Calculations on HfMoNiSi2 (space group I-4m2) with r²SCAN+rVV10 yield a volume per atom of 14.9 Å3/atom.
With LDA, we obtain for rhombohedral Cd4HgSe5 (space group R3m) (at 4 gigapascals) a volume per atom of 26.0 Å3/atom.
With rVV10, we obtain for monoclinic AlSeI (space group C2/m) a volume per atom of 32.2 Å3/atom.
With EAM (force field), we obtain for cubic PtAg3 (space group Pm-3m) ((111)-plane biaxial strain: +2%) a volume per atom of 16.3 Å3/atom.
Calculations on tetragonal MgSO4 (space group I-4) (ε_[001] = +0.5%, uniaxial) with B1WC yield a volume per atom of 17.6 Å3/atom. In experiments on unstrained MgSO4 (Pnma), the volume is 11.35 Å³/atom (293 K, diffraction).
Calculations on orthorhombic K2PtP2 (space group Cmcm) with r²SCAN+SOC yield a volume per atom of 26.4 Å3/atom.
With PET-OMat-S+D3(BJ) (machine-learned potential), we obtain for tetragonal MgAl2Se4 (space group I-42m) a volume per atom of 24.5 Å3/atom.
With MACE-MPA-0 (machine-learned potential), we obtain for monoclinic Ag2Cu3 (space group C2/m) a volume per atom of 14.5 Å3/atom.